Task: estimate the PBEsol result for a 2D sheet of HfTaTe4.
Answer: WF 4.58 eV

Q: What does PBEsol give for the (110) surface of Li2PdGa [F-43m] (12.8 Å film)?
A: The WF is 3.79 eV.

Task: estimate the PBE result for the (110) surface of Mn2CoAu [P4/mmm] (6.3 Å film) (remark: not the ground state).
Answer: WF 4.49 eV

Task: estimate the BLYP result for a (001)-oriented film of lanthanum monoselenide (about 9 Å thick).
Answer: WF 2.08 eV

Q: What does WC give for the (001) surface of PdSe2 [Pa-3] (12.4 Å film)?
A: The WF is 4.95 eV.
As measured, PdSe2 (puckered pentagonal layered, Pbca) has a work function of 4.88 eV (film, 20 layers, Kelvin probe force microscopy).

Q: What does SCAN give for the point defect I_S in a sheet of molybdenum disulphide (12.5% I) (remark: doubtful)?
A: The WF is 4.73 eV.

Task: estimate the r2SCAN result for the (11-20) surface of NbMo2CN2 [P3m1] (4.4 Å film).
Answer: WF 4.04 eV

Task: estimate the PBE result for the (001) surface of Mg2Ag5 [C2/m] (6.6 Å film).
Answer: WF 3.98 eV